Compound; Space group; Theory; Formation energy [eV/atom]; expt.
β-Na2S2; P63/mmc; PBE+D3; -0.9; formation enthalpy -398 kJ/mol, or -1.03 eV/atom (powder, 298.15 K, experimental value quoted from the National Bureau of Standards tables)
copper aluminum telluride (CuAlTe2); #122; vdW-DF3-opt2; -0.3; -
CuNb3O8; #14; B3LYP; -2.6; -
delafossite LaCuO2; -; optB88-vdW; -2.5; -
alpha-TeO2; P41212; RPBE; -0.8; formation enthalpy -77.69 kcal/mol (298 K)
ytterbium vanadate (YbVO4); #141; optB88-vdW; -3.0; -
orthorhombic barium dihydride; -; RPBE; -0.4; formation enthalpy -40.9 kcal/mol (distorted PbCl2 type)
fluorite-type lanthanum dihydride; -; vdW-DF2; -0.7; formation enthalpy -48.3 kcal/mol (298 K)